First-principles data

GGA-PBE predicts that Sr2CaTa3O9 in P4/mmm (remark: doubtful) has a DOS within ~0.4 eV of E$_{F}$ of 0.220 states/eV per atom.

GGA-PBEsol gives monoclinic ruthenium iridium oxide Ru$_{3}$IrO$_{8}$ in C2/m ((001) biaxial strain, ε = +1.5%) a DOS within ~0.4 eV of E$_{F}$ of 0.538 states/eV per atom, an energy difference ΔE with respect to the unstrained lattice of 4.433 meV atom⁻¹ and a mean in-plane stress (negative in compression) of 4.739 GPa.

r²SCAN predicts that monoclinic tungsten niobium oxide W$_{3}$NbO$_{8}$ in P2/m has a DOS within ~0.4 eV of E$_{F}$ of 0.375 states/eV per atom.

r2SCAN+rVV10 predicts that monoclinic MoReS$_{2}$Te$_{2}$ in Pm (at 8 GPa) (remark: doubtful: the average over energy may be far from the value at the Fermi level itself, and can even change the other way) has a DOS within ~0.4 eV of E$_{F}$ of 0.214 states/eV per atom.

vdW-DF-C09 predicts that monoclinic Sr$_{4}$SbNbS$_{8}$ in C2/m (fixed Ba$_{4}$SbNbS$_{8}$ cell) (remark: doubtful: the average over energy may be far from the value at the Fermi level itself, and can even change the other way) has a DOS within ~0.4 eV of E$_{F}$ of 0.172 states/eV per atom.

GGA-PBEsol predicts that orthorhombic ruthenium iridium niobium oxide RuIr$_{2}$NbO$_{8}$ in Cmm2 ((001) biaxial strain, ε = +0.5%) has a DOS within ~0.4 eV of E$_{F}$ of 0.437 states/eV per atom, an energy difference ΔE with respect to the unstrained lattice of 0.473 meV atom⁻¹ and a mean in-plane stress (negative in compression) of 1.609 GPa.

GGA-PBEsol gives tetragonal Fe-Co-Pt compound Fe$_{3}$Co$_{2}$Pt in P4/mmm a DOS within ~0.4 eV of E$_{F}$ of 0.987 states/eV per atom, a spin polarization ratio near the Fermi energy of -49.08 % and a largest atomic spin magnetic moment of 2.738 μB.

GGA-PBE predicts that HfTa2C3 in C2/m has a DOS within ~0.4 eV of E$_{F}$ of 0.281 states/eV per atom.

GGA-PBEsol gives orthorhombic Y-Hf-Co compound YHfCo$_{11}$ in Imm2 a DOS within ~0.4 eV of E$_{F}$ of 1.224 states/eV per atom, a spin polarization ratio near the Fermi energy of -55.11 % and a largest atomic spin magnetic moment of 1.619 μB.

GGA-PBE gives orthorhombic titanium ruthenium iridium oxide Ti$_{2}$RuIrO$_{8}$ in Cmm2 ([010] axis strained uniaxially by -3%) a DOS within ~0.4 eV of E$_{F}$ of 0.423 states/eV per atom, a spin polarization ratio near the Fermi energy of -1.99 %, a largest atomic spin magnetic moment of 0.487 μB, an energy difference ΔE with respect to the unstrained lattice of 9.992 meV atom⁻¹ and an applied uniaxial stress (σ > 0 for tension) of -9.649 GPa.

r²SCAN gives monoclinic Ge$_{3}$Si$_{8}$C in Cm (ε = -4.5% along [100], all other strain components zero) a DOS within ~0.4 eV of E$_{F}$ of 0.066 states/eV per atom and an applied uniaxial stress (σ > 0 for tension) of -5.356 GPa.

rSCAN predicts that WMo2NbTe8 in Pm has a DOS within ~0.4 eV of E$_{F}$ of 0.300 states/eV per atom.

AM05 gives rhombohedral Pd-Co compound PdCo in R$\bar{3}$m (biaxially strained by -2.25% in the (0001) plane, cell otherwise fixed) (remark: not the ground state) a DOS within ~0.4 eV of E$_{F}$ of 1.438 states/eV per atom and a largest atomic spin magnetic moment of 1.873 μB. In experiments on unstrained Co0.5Pd0.5 (alloy, Fm-3m), the ordered moment is 1.97 μB (for Co, magnetic diffuse neutron scattering).

PW91 gives trigonal Nb-W-Al compound NbWAl$_{10}$ in P312 ((0001) biaxial strain, ε = +2%) (remark: doubtful) a DOS within ~0.4 eV of E$_{F}$ of 0.303 states/eV per atom.

GGA-PBEsol predicts that KCoF3 in P4/mmm (at 3 GPa) has a DOS within ~0.4 eV of E$_{F}$ of 0.678 states/eV per atom and a largest atomic spin magnetic moment of 2.576 μB. When KCoF3 (P4/mmm) at ambient pressure is measured, the ordered moment is 3.33 μB (powder, for Co, neutron diffraction).

LDA predicts that tetragonal Ni-Au-Sn compound Ni$_{2}$AuSn in P4$_{2}$/mmc has a DOS within ~0.4 eV of E$_{F}$ of 0.629 states/eV per atom.